First-principles data

Within PBEsol, ordered Sn0.5Si0.5O2 (space group Cmmm) ((010) biaxial strain, ε = +1.5%) is found to have a low-frequency dielectric constant of 13.6.

Within r2SCAN+rVV10, SnGeSTe (space group R3m) is found to have a formation energy of -0.24 eV per atom.

LiC (space group Immm) (-2.25% biaxial strain parallel to (100), zero out-of-plane strain) was studied in PBE, where its harmonic average of the effective mass of holes over crystal directions equals 1.774 mₑ, its ΔE vs. the undeformed cell equals 5.821 meV per atom and its ⟨σ_∥⟩ (tension positive) equals -3.451 GPa.

VS2 (space group Pa-3) was studied in PBE, where its maximum site-projected spin moment equals 2.967 μB.

Within r2SCAN+D3(BJ)-ATM, rock salt MgS is found to have a low-frequency dielectric constant of 13.7. Experiment gives MgS (Fm-3m) a static permittivity of 11 (rock salt).

Within PET-OMat-S+D3(BJ) (machine-learned potential), Sr2CP2Cl2 (space group C2/m) is found to have a formation energy of -1.28 eV per atom.

Sn3Ge2SiN8 (space group C2/m) was studied in PET-OMat-S (machine-learned potential) (remark: without LO-TO splitting), where its top zone-centre optical mode equals 776 cm^-1.

Within r2SCAN, Zr3W3C5 (space group Cm) is found to have a ⟨d_NN⟩ (Zr site, 5-fold coordination) of 2.302 Å.

K2Se (space group P63/mmc) (0.5 GPa) was studied in PET-OMAD-S (machine-learned potential), where its average volume per atom equals 30.0 A^3/atom. As measured, K2Se (Fm-3m) at ambient pressure has a volume of 37.69 Å³/atom (diffraction).

Bi (space group Fm-3m) was studied in PBE+rVV10L, where its average volume per atom equals 31.2 A^3/atom. Experimentally, Bi (R-3m) has a volume of 35.38 Å³/atom (diffraction).

NiAs-type NiTe (space group P63/mmc) was studied in PET-OMat-S (machine-learned potential), where its lowest q = 0 optical phonon frequency ν_opt (minus sign if imaginary) equals 96.95 cm^-1.

Within PBEsol, CoNiCu (space group I4mm) ([110] axis strained uniaxially by -0.5%) is found to have a net magnetization of 0.73 μB/atom.

CrCo3 (space group R-3m) was studied in PBE, where its computed band-gap energy equals 0.00 eV.

Within SevenNet-0 (machine-learned potential), ZrCoAs (space group P-42m) is found to have a maximum phonon frequency at Γ (simulation cell) of 235.8 cm^-1 and an energy difference ΔE with respect to the F-43m ordered configuration of 279.0 meV per atom.

Bi3AlO6 (space group R3) ((0001) biaxial strain, ε = -3%) was studied in PBE, where its ΔE vs. the undeformed cell equals 14.72 meV per atom and its ⟨σ_∥⟩ (tension positive) equals -4.849 GPa.

Within PBE0, orthorhombic BaTiO3 ((001) biaxial strain, ε = +3%) is found to have a computed E_g^dir of 4.614 eV. In the lab, unstrained BaTiO3 (tetragonal, P4mm) shows a smallest direct gap of 3.05 eV (single crystal, 298 K, from k^2 extrapolation, optical absorption edge).

Within LDA, C (space group Ia-3) is found to have a computed band-gap energy of 2.46 eV. In the lab, C (diamond, Fd-3m) shows a band gap of 5.4 eV (300 K).

Ru5PdGe2Si (space group Amm2) (3 GPa) was studied in PBEsol, where its cell parameter a equals 3.726 Å, its lattice parameter b equals 10.94 Å, its c equals 6.091 Å, its density ρ equals 10.50 g/cc, its mean distance to the closest neighbouring atom equals 2.403 Å and its avg. 1NN shell distance (Ru site) equals 2.625 Å.

Within PBE+U, RbAgVO3 (space group Cmcm) is found to have a formation energy of -1.81 eV per atom.

Within PW91, γ-Ge3N4 (space group Fd-3m) is found to have a formation energy of 0.07 eV per atom. Experiment gives Ge3N4 (phase not stated) a formation enthalpy of -15.1 kcal/mol (298 K).

CoAl (space group R-3m) (spins alternating (11-20) planes) was studied in LDA (remark: doubtful: it includes the strain energy of another functional's geometry), where its ΔE vs. the FM-initialized calculation equals -9.32 meV per Co atom.

Within HSEsol, CoCl2 (space group C2/m) is found to have a computed band-gap energy of 3.88 eV. As measured, CoCl2 (R-3m) has an optical gap of 3.35 eV (single crystal, charge-transfer absorption edge).

Within r2SCAN, sulvanite-type Cu3NbS4 ([001] axis strained uniaxially by +1%) is found to have a lowest q = 0 optical phonon frequency ν_opt (minus sign if imaginary) of 75.98 cm^-1.

WN (space group Fm-3m) was studied in PBEsol, where its average volume per atom equals 10.0 A^3/atom. In experiments on WN (P-6m2), the volume is 10.23 Å³/atom (diffraction).

GaAl3N2P2 (space group Pm) was studied in PBE (remark: doubtful), where its low-frequency dielectric constant equals 12.3.

Within CHGNet 0.3.0 (machine-learned potential), MgBe2P2 (space group P-3m1) is found to have a C44 of 7.00 GPa, a polycrystalline Poisson's ratio ν (Hill average) of 0.100, a longitudinal acoustic velocity (polycrystalline average) of 4.070 km s⁻¹, a transverse elastic wave velocity in the polycrystal of 2.713 km s⁻¹ and an elastic Debye temperature θ_D of 362.9 K.

wurtzite BeTe was studied in GW (G₀W₀@PBE), where its computed band-gap energy equals 3.12 eV. Measurements on BeTe (zinc blende, F-43m) find a band gap of 2.8 eV (300 K, indirect, optical reflection).

Mg2ZnO3 (space group P-3m1) ([0001] axis strained uniaxially by +2%) was studied in PBE, where its effective mass of electrons equals 0.29 mₑ.

Within r2SCAN, HfZrSn2S8 (space group C2/m) ([010] axis strained uniaxially by +0.5%) is found to have an average volume per atom of 23.7 A^3/atom.

Within PBE, PrPd2Sb2 (space group I4/mmm) (remark: doubtful) is found to have an average DOS within approximately ±0.2 eV of the Fermi level of 1.842 states/eV per atom.

Within LDA, CrTiCN (space group Cm) ((001) biaxial strain, ε = +1.5%) is found to have a net magnetization of 0.00 μB/atom.

Within PBE, HfIr2NiSi4 (space group Pm) ((010) biaxial strain, ε = -1.6%) is found to have an average DOS within approximately ±0.2 eV of the Fermi level of 0.498 states/eV per atom, a ΔE vs. the undeformed cell of 4.974 meV per atom and a ⟨σ_∥⟩ (tension positive) of -3.421 GPa.